Simulation summary

Formula  Symmetry  Case  Method  Remark  Result  experiment
Na₁₂Au₂CuAgO₈  Amm2  -  PBE  -  shear modulus (Hill average) 15.30 GPa; Young's modulus (Hill average) 40.53 GPa; highest zone-centre vibration of the computed cell 609.5 cm⁻¹; energy of mixing from Na6AuCuO4 and Na6AuAgO4 in the Cmmm structure 1.072 meV/atom  -
Hf₂S (dihafnium sulfide)  P6₃/mmc  (101̄0) surface, 8.7 Å thick layer  PBEsol  -  work function 3.95 eV  -
CoB (cobalt monoboride)  Pnma  (001) surface, 3.9 Å thick layer  PBE  -  mean distance to the nearest neighbour 1.861 Å; distance between the film's outermost nuclei 2.652 Å; shortest distance between two atoms 1.736 Å  -
A15 Nb₃Ga  Pm3̄n  -  SevenNet-0 (machine-learned potential)  -  volume 17.5 Å³ per atom  volume 17.21 Å³/atom (diffraction)
(100)-oriented Al₃As₂Bi surface  I4̄m2  10.4 Å thick layer  HSE06@PBE  -  electron affinity 4.20 eV  -
AlBN₂  -  Si_{B} defect in a sheet, substituted fraction x = 1/8  HSE06  -  ionization energy 3.63 eV  -
thallium vanadium carbide TlVC₂  R3m  -  BLYP  -  calculated widest gap near the Fermi level 0.322 eV; calculated gap between filled and empty levels 0.322 eV  -
yttrium indium nitride YIn₃N₄  Pm3̄m  C_{N} defect (next to 6 In), 12.5% C-doped  PW91  -  density of states within about 0.4 eV of the Fermi level 0.275 states/eV per atom  -
ordered GaTe₀.₅Se₀.₅  -  atomically thin sheet  HSE06+D3(BJ)  -  calculated band gap 2.17 eV  -
VO2  -  (100) film, about 11 Å thick, with S for the outermost O  r2SCAN  -  density of states within about 0.2 eV of the Fermi level 0.358 states/eV per atom; spin polarisation near the Fermi level 85.54 %; largest spin moment on one atom 1.074 μB  -
TaNbC2  P-6m2  (11-20) surface, 7.4 Å film  PBEsol+SOC  -  work function 4.17 eV  -
intermetallic NbW₂Mo₃  Cmm2  -  PBE  -  lowest optical phonon at the zone centre (negative if imaginary) 66.55 cm⁻¹  -
indium gallium aluminum nitride InGaAlN₃  P3m1  (112̄0) surface, 4.9 Å thick layer  PBE  -  surface energy 1.54 J/m²  -
HfZr4C2N3  Cm  neutral Zr vacancy (site 2 of 4), 30-atom cell, from the pure elements  AM05  doubtful: it includes the strain energy of another functional's geometry  formation energy 4.37 eV  -
Cu₄OSe  P4̄3m  -  PBE  -  birefringence (extraordinary less ordinary index) 0.000  -
hafnium titanium niobium oxide HfTiNb₂O₈  Cm  -  SevenNet-l3i5 (machine-learned potential)  -  volume 13.0 Å³ per atom  -